First-principles data

| compound | space group | method | static dielectric constant κ | expt. |
|---|---|---|---|---|
| TbMnO3 | Pnma | PBE+U | 19.7 | static permittivity 19.85 (single crystal, along c, 5 K, infrared reflectivity) |
| ilmenite NiTiO3 | R-3 | DFT (PBEsol) | 26.4 | static permittivity 17.1 (powder, impedance spectroscopy at 1 kHz) |
| chalcostibite CuSbS2 | Pnma | revPBE+D3 | 29.7 | static permittivity 100 (295 K, at 10 GHz, along chain axis) |
| BiNbO4 | Pnna | BLYP | 42.2 | static permittivity 41 (ceramic, sintered at 920 C with ZnO-B2O3 aid, microwave frequency) |